Computed values

According to PBEsol+DMFT, a neutral Li interstitial in Ba4NiO6 [R-3c] (44-atom cell) has a highest long-lived on-site d-electron moment in the paramagnetic (PM) phase of 1.011 μ_B and a maximum equal-time d-shell moment of 1.362 μ_B. At the HSE06 hybrid DFT level, the (100) surface of YTi2Co2 [I4/mmm] (16.4 Å film) shows a vacuum work function of 3.60 eV. According to r2SCAN meta-GGA, Zn2Cd3Mg3O8 [C2/m] has a lattice parameter along the a axis of 20.40 angstrom, a unit-cell edge length b of 3.097 angstrom and a c-axis lattice parameter of 5.510 angstrom. At the PBEsol+U level, the point defect O(i) (q = 0) in MoW3TaN5 [P3m1] (simulation box of 40 atoms) shows a DOS near EF (about ±0.4 eV) of 0.436 states/eV per atom. According to DFT (PBEsol), the point defect Ni(Pd) (site 1 of 5) in AlZnPd14 [P4/mmm] (1-in-28 replacement) has a DOS near EF (about ±0.4 eV) of 1.176 states/eV per atom. According to DFT (PBEsol), the point defect V(Zr) (q = 0) in Fe4ZrCaSi4 [P4/mmm] (simulation box of 40 atoms) has a mean radial displacement of the defect's first coordination shell (positive outward) of -0.003 angstrom and a maximum host-atom displacement Δr_max of 0.062 angstrom. At the r2SCAN meta-GGA level, CdPb5S6(010) [C2/m] (12.3-Å-thick slab) shows an average nearest-neighbor distance of 2.711 angstrom, an extent of the slab's atomic coordinates along the surface normal of 10.47 angstrom and a smallest interatomic separation of 2.551 angstrom. According to r2SCAN meta-GGA, Zn2Cu7Ca3 [C2/m] has a DOS near EF (about ±0.4 eV) of 0.450 states/eV per atom. According to HSE06 hybrid DFT, Al5Ni4Ti(110) [P4/mmm] (6.0-Å-thick slab) has a vacuum work function of 4.57 eV. At the HSE06 hybrid DFT level, Pt substituting for Au in LaAuCu4 [F-43m] (1 in 4) shows a DOS near EF (about ±0.4 eV) of 0.407 states/eV per atom. At the optB86b-vdW level, Ta substituting for Zn in wurtzite ZnTe [P63mc] (1 in 18) (remark: doubtful: the moment doesn't fit the electron count, so bands are partly filled on this k-mesh) shows a total spin magnetic moment of the cell of 2.75 μ_B and a largest local spin magnetic moment μ_spin of 1.451 μ_B. According to HISS, ordered In0.5Ga0.5Cu [P4/mmm] has a DOS near EF (about ±0.4 eV) of 0.252 states/eV per atom. According to rSCAN, the point defect Ti(V) in MnMoWV [F-43m] (1-in-8 replacement) (remark: doubtful: the moment doesn't fit the electron count, so bands are partly filled on this k-mesh) has a total spin magnetic moment of the cell of 4.778 μ_B and a largest local spin magnetic moment μ_spin of 2.540 μ_B. At the r2SCAN meta-GGA level, PdIrSi2(110) [Pmc21] (9.0-Å-thick slab) shows an average nearest-neighbor distance of 2.382 angstrom, an extent of the slab's atomic coordinates along the surface normal of 7.456 angstrom and a smallest interatomic separation of 2.343 angstrom. At the HSE06 hybrid DFT level, PtTa [Pmma] (remark: doubtful: it includes the strain energy of another functional's geometry) shows a formation enthalpy of -0.73 eV/atom. At the r2SCAN meta-GGA level, SrPd2Sb2 [P4/nmm] shows a volume of 23.5 Å3/atom. According to DFT (PBEsol), PtCo(001) [P4/nmm] (14.4-Å-thick slab) has a DOS near EF (about ±0.2 eV) of 1.111 states/eV per atom, a DOS spin polarization near EF of -50.86 % and a largest local spin magnetic moment μ_spin of 1.882 μ_B. At the HISS level, Sn6GaIn8(0001) [R-3] (12.7-Å-thick slab) shows a vacuum work function of 4.07 eV. According to DFT (PBEsol), Ir3Fe2(10-11) [R-3m] (6.9-Å-thick slab) has a vacuum work function of 4.96 eV. According to GAM, the point defect Pb(Ag) in VAg3S3Se [R3m] (1-in-12 replacement) (remark: doubtful: it includes the strain energy of another functional's geometry) has an energy of substitution of -0.38 eV. According to r2SCAN+D3(BJ)+SOC, In5YLa4(110) [P4/mmm] (8.1-Å-thick slab) (remark: doubtful: the cell's symmetry or starting geometry may have kept it from a lower structure) has a DOS near EF (about ±0.2 eV) of 1.253 states/eV per atom. At the RS-DDH level, Te substituting for Br in ZrSe2Br2 [C2/m] (1 in 12) shows a calculated largest energy gap near the Fermi level of 1.554 eV, a calculated energy of the lowest unoccupied state relative to the highest occupied state of 1.554 eV, a total spin magnetic moment of the cell of 1 μ_B and a largest local spin magnetic moment μ_spin of 0.541 μ_B. At the PET-OMat-S (machine-learned potential) level, RuAsSe [P21] (remark: without LO-TO splitting) shows a highest phonon wavenumber at q = 0 (without LO–TO splitting) of 306 cm-1. According to Stillinger-Weber (force field), ordered CdS0.8Se0.2 [I-4] has an incompressibility of 59 GPa. According to optB86b-vdW, the (001) surface of HfFeGe [I4/mmm] (19.7 Å film) has a calculated bandgap energy of 0.00 eV. According to rev-vdW-DF2, the point defect V(Te) (q = 0) in Hf3S2SeTe3 [P31m] (27 atoms per supercell, pure elements as reference) (remark: doubtful: it includes the strain energy of another functional's geometry) has a defect formation energy of 2.76 eV. According to DFT (PBEsol), MgSO4(110) [I41/amd] (7.0-Å-thick slab) has an E_vac − E_VBM of 7.90 eV. At the DFT (PBEsol) level, the (101) surface of Y5Au4Al [P4/mmm] (13.9 Å film) shows a calculated bandgap energy of 0.00 eV. According to rVV10, a two-dimensional structure of GeI2 [R-3m] (2L) has a calculated bandgap energy of 2.02 eV. As measured, bulk GeI2 (P-3m1) has a band gap of 2.59 eV (optical measurement). At the r2SCAN meta-GGA level, the point defect In(Pd) (4-fold site) in Sn4IrPd3La2 [C222] (1-in-9 replacement) shows a DOS near EF (about ±0.4 eV) of 0.527 states/eV per atom. At the TM level, the (101) surface of Ta2Rh2In [I4/mmm] (9.3 Å film) shows a DOS near EF (about ±0.2 eV) of 0.862 states/eV per atom. According to DFT-LDA, Al15AgNi2Ti3 [Cm] has a DOS near EF (about ±0.4 eV) of 0.519 states/eV per atom.